Computed values

According to r2SCAN+rVV10, Hf3OS5 (P21/m) has an atomic volume of 20.8 A^3/atom. According to DFT-HSE06, ZrTe2Br5 (C2/m) has a calculated bandgap of 1.38 eV. At the DFT-r2SCAN level, a CdGaAlSiAs4(001) slab (P-421m) shows an E_surf of 0.81 J/m². According to DFT-r2SCAN, the (110) surface of Zr3Zn3N (Fd-3m) has an E_surf of 1.93 J/m². According to DFT-r2SCAN, a Ca2Au5Zn5(120) slab (Pmmm) has an E_surf of 0.94 J/m². According to r2SCAN+U+rVV10, TaVO5 (Cc) has a magnetic moment of 0.00 μB/atom. According to r2SCAN+rVV10, Pb3Ge10Te10S3 (R3) has a crystal density of 6.29 g/cm3, an energy relative to the most stable decomposition products of 68 meV atom⁻¹ and a cohesive energy of 3.39 eV atom⁻¹. At the r2SCAN+rVV10 level, a Cs3TlSiTe4(211) slab (P-43n) shows an E_surf of 0.25 J/m². At the DFT-PBEsol level, Fe3Ir (Fm-3m) shows a mean spin polarization of the phonon-limited electrical conductivity of 36 %, a maximum spin polarization of the phonon-limited current over all directions of 36 %, a magnitude of the average transport spin polarization (electron–phonon scattering only) of 36 % and an electron-phonon resistivity at 300 K along the direction of highest conductivity of 18.13 μΩ-cm. At the r2SCANh level, NdTiNbO6 (P21/c) (remark: without LO-TO splitting) shows a highest-frequency Γ mode without LO–TO splitting of 880 cm⁻¹. At the DFT-r2SCAN level, ZrNi2B2C (I4/mmm) shows a crystal density of 6.66 g/cm3, an energy relative to the most stable decomposition products of 91 meV atom⁻¹, a cohesive energy of 6.32 eV atom⁻¹ and a N(EF) of 0.68 per eV per atom. At the DFT-r2SCAN level, scandium monoxide (P63/mmc) shows a lowest principal value of ρe-ph at 300 K from the r2SCAN functional of 14.15 μΩ-cm, a resistivity ratio of the least conductive to the most conductive direction at the r2SCAN level of 4.40, an electrical resistivity due to phonon scattering at 77 K, calculated with Ziman's formula and the r2SCAN functional of 2.04 μΩ-cm, a phonon-limited (1/ρ)(dρ/dT) at T = 300 K from r2SCAN of 0.421 % per K, a Drude mean free time of electrons at 300 K from the r2SCAN functional of 8.4 fs and a r2SCAN plasma frequency of 4.46 eV. According to DFT-r2SCAN, Al2O3 (Cm) has a bulk modulus K of 151 GPa. In experiments on Al2O3 (phase not stated), the bulk modulus is 252 GPa (300 K, isothermal). At the DFT-r2SCAN level, silver metasilicate (P21/c) shows an atomic volume of 13.4 A^3/atom. When Ag2SiO3 (P212121) is measured, the volume is 13.35 Å³/atom (diffraction). At the Boltzmann transport at a constant relaxation time (r2SCAN's bands fitted to HSE06's, with spin-orbit coupling) level, AuSbTe (C2/c) (temperature: 600, bands: hse06, doping: 19) shows a S (p = 10¹⁹ cm⁻³, T = 600 K, constant τ) of 385 μV/K, a hole conductivity effective mass at 600 K and a carrier concentration of 10¹⁹ cm⁻³ of 0.44 m₀, a hole Fermi-surface complexity factor (carrier density 10¹⁹ cm⁻³, T = 600 K) of 8.4, a peak thermoelectric power factor (PF) for holes at 600 K with a constant relaxation time of 10 fs of 55.3 μW/(cm K²), a doping-optimized p-type power factor along the most favorable axis at 600 K for a 10 fs scattering time of 99.7 μW/(cm K²) and a peak σS² along the most favourable axis relative to σS² along the least favourable axis at equal p-type doping (600 K) of 3.1. According to Boltzmann equation in PET-MAD, on a structure that the potential relaxed and DFT didn't, KCdInTe3 (Cc) (temperature: 300) has a fractional contribution of the wave-like channel to κph at T = 300 K from the BTE using a machine-learning potential (MLP) of 40.03 %, a four-phonon scattering rate normalized to the total rate for heat-carrying phonons at 300 K (BTE with MLP force constants) of 14.9 %, a phonon mean free path at 50% cumulative lattice thermal conductivity at 300 K (BTE, machine-learning potential) of 14.7 nm, a κL along a at 300 K (MLIP, BTE) of 0.40 W/m·K, a κL along b at 300 K (BTE, MLIP) of 0.42 W/m·K and a lattice thermal conductivity along the c axis at 300 K (BTE, MLIP) of 0.19 W/m·K.